DFT results

| Formula | Symmetry | System | Functional | Remark | Calculated band gap Eg [eV] | experiment |
|---|---|---|---|---|---|---|
| MgZn2O3 (magnesium zinc oxide) | P63mc | - | HSE06 hybrid DFT | - | 3.14 | MgZn2O3 (alloy, P63mc): band gap 3.99 eV (film, optical transmission) |
| MgLu2GeO6 | R3 | constrained to the MgIn2GeO6 lattice | GGA-PBEsol | - | 4.06 | - |
| Ag2SnTeO6 | R3 | - | RS-DDH+SOC | - | 2.41 | - |
| Sc4Mo2AsTe | Cmmm | - | optB88-vdW | - | 0.00 | - |
| Fe5Ni intermetallic | P4/mmm | +1.5% axial strain in the [001] direction | HISS | not the ground state | 0.00 | - |
| RhBiS (rhodium bismuth sulfide) | P213 | - | r2SCAN meta-GGA | - | 0.58 | - |
| KGaSi (potassium gallium silicide) | P-6m2 | - | HSE06 hybrid DFT | - | 0.54 | - |
| chalcopyrite CuInSe2 | I-42d | +1.6% isotropic strain within the (110) plane | HSE06 hybrid DFT | - | 0.75 | unstrained CuInSe2 (chalcopyrite, I-42d): band gap 1.01 eV (300 K) |
| Ca6Se3TeS2 | C2/m | - | GGA-PBEsol | - | 1.69 | - |
| Zr2MgIn intermetallic | I4/mmm | - | HISS | - | 0.00 | - |
| Al2BP2As | P3m1 | - | rMS-RPBEl | - | 1.37 | - |
| YPdAgGe2 (yttrium palladium silver germanide) | I-4m2 | - | GGA-PBEsol | - | 0.00 | - |
| SrCaPt2Ga intermetallic | Imm2 | -0.5% isotropic strain within the (010) plane | HSE06 hybrid DFT | - | 0.00 | - |
| IrPdCuGa | F-43m | - | HSEsol+SOC | - | 0.00 | - |
| Ta3NbHf2C6 (tantalum niobium hafnium carbide) | P3m1 | - | OFR2 | - | 0.00 | - |
| Na2LiTlI4 | Cmmm | +1% biaxial strain in the (010) plane, other dimensions held | SCAN | - | 3.21 | - |